First-principles data

crystal	space group	case	functional	result	observed
half-Heusler niobium iron antimonide	-	temperature: 300	HSE06	HSE06 BTE lattice thermal conductivity κL in the best-conducting direction at 300 K 33.18 W/m·K; mean lattice contribution to the thermal conductivity at 300 K with all elements monoisotopic (Boltzmann equation, HSE06) 33.54 W/m·K; Γ_4ph/Γ_total of heat-carrying modes (300 K, BTE, HSE06) 3.2 %; phonon mean free path at 50% cumulative lattice thermal conductivity at 300 K (BTE, HSE06) 55.6 nm; κL along a at 300 K (HSE06, BTE) 33.18 W/m·K; phononic thermal conductivity κph parallel to the crystallographic b axis at 300 K from the BTE at the HSE06 level 33.18 W/m·K	thermal conductivity 17 W/(m K) (polycrystal, 295 K)
WC-type vanadium(III) nitride	-	-	isotropic Eliashberg theory in r2SCAN	superconducting transition temperature from isotropic Eliashberg theory 0.0 K	VN (Fm-3m): superconducting temperature 8.2 K
hexagonal RbBa4As3O12	#173	-	r2SCAN0	calculated band gap 6.12 eV	-
tetragonal Pt5MgSi (113)	#123	-	r2SCAN	surface energy per unit area 1.80 J/m²	-